Computed values

When Hf2GaC in R-3m (+1.5% uniaxial strain along [11-20]) is calculated with SevenNet-l3i5 (machine-learned potential), the cell volume per atom is 16.5 A^3/atom.

When manganese hexafluorotitanate in No. 225 is calculated with AM05 (remark: without LO-TO splitting), the maximum zone-center phonon frequency (no LO-TO splitting) is 621 cm^-1.

We ran PBEsol on Sc2SiO2 in I4/mmm and found that its DOS near E_F (about ±0.4 eV) is 0.264 states/eV per atom and its max. Γ phonon freq. (computed cell) is 714.8 cm^-1.

When zinc cyanamide in No. 122 (pressure: 4 GPa) is calculated with r2SCANh, the cell volume per atom is 12.2 A^3/atom. As measured, ZnCN2 (I-42d) at ambient pressure has a volume of 13.16 Å³/atom (293 K, diffraction).

When SbInO₃ in No. 62 is calculated with r2SCAN, the hole effective mass (harmonic mean over directions) is 2.008 m_0 and the max. Γ phonon freq. (computed cell) is 607.8 cm^-1.

We ran r2SCAN on MgHfF₆ in No. 225 (remark: doubtful) and found that its hole effective mass (harmonic mean over directions) is 3.304 m_0.

We ran PBEsol+DMFT on Ni₃PdO₄ in No. 69 and found that its max. long-lived d moment (PM state) is 1.806 μ_B and its highest instantaneous on-site magnetic moment of the d electrons is 1.865 μ_B.

We ran r2SCAN on V5RhSi2 in P-4m2 (on the lattice of V5RhGa2) and found that its ab-plane electron-phonon resistivity at 300 K is 58.70 μΩ-cm, its ρ_ph(300 K) along c is 51.92 μΩ-cm, its λ is 0.680 and its electron MFP at 300 K is 2.238 nm.

We ran HSE06 on PtNiGe2Si2 in R-3m (+2.4% uniaxial strain along [0001]) and found that its lowest q = 0 optical phonon frequency ν_opt (minus sign if imaginary) is 54.15 cm^-1.

When Na₂NiZnO₄ in No. 10 is calculated with r2SCAN, the cell volume per atom is 10.0 A^3/atom.

When Cd₂Zn₅O₇ in No. 160 is calculated with r2SCAN, the lowest q = 0 optical phonon frequency ν_opt (minus sign if imaginary) is 24.45 cm^-1.

When tetragonal hafnia (uniaxial strain ∥ [001]: +4.5%) is calculated with LDA, the cell volume per atom is 10.9 A^3/atom. Measurements on unstrained HfO2 (P21/c) find a volume of 11.53 Å³/atom (diffraction).

When shandite-type Ni₃In₂Se₂ is calculated with r2SCAN (remark: without LO-TO splitting), the maximum zone-center phonon frequency (no LO-TO splitting) is 335 cm^-1.

When ScRh₃B₂ in No. 191 (strained +3% in shear between [0001] and [11̄00]) is calculated with MS-PBEl, the DOS near E_F (about ±0.2 eV) is 0.404 states/eV per atom, the E(ε) − E(0) is 4.214 meV atom⁻¹ and the shear component of the stress tensor is 3.579 GPa.

We ran HISS on ordered SnS₀.₈Te₀.₂ in No. 166 (using the Pb₅S₄Te cell parameters) and found that its calculated min. direct gap is 0.252 eV.

We ran r2SCAN+D3(BJ)-ATM on BeAg2GeS4 in I-4 (+2.25% shear strain between [110] and [001]) and found that its calculated band gap is 1.96 eV.

We ran PBEsol on BaS3 in Aea2 (-2.4% uniaxial strain along [010]) (remark: doubtful) and found that its static ε_r is 10.2.

When ZrPd₃Au₂ in No. 65 is calculated with EAM (force field) (remark: without LO-TO splitting), the maximum zone-center phonon frequency (no LO-TO splitting) is 198 cm^-1.

We ran HSE06 on MgAgInGa in No. 8 and found that its DOS near E_F (about ±0.2 eV) is 0.225 states/eV per atom and its mean Fermi velocity ⟨v_F⟩ is 11.62 10⁵ m/s.

We ran WC on MoSn₂ in No. 140 (remark: doubtful: it includes the strain energy of another functional's geometry) and found that its ΔE_f is -0.05 eV per atom.

When MgNbCu₄ in No. 216 is calculated with WC, the calculated band gap is 0.00 eV.

We ran r2SCAN on NaLi2F3 in Immm and found that its cell volume per atom is 9.8 A^3/atom.

When TaAl in No. 129 is calculated with BLYP, the DOS near E_F (about ±0.2 eV) is 0.595 states/eV per atom and the mean Fermi velocity ⟨v_F⟩ is 4.695 10⁵ m/s.

When CdTiTeO₆ in No. 149 is calculated with MACE-MPA-0 (machine-learned potential), the cell volume per atom is 12.7 A^3/atom.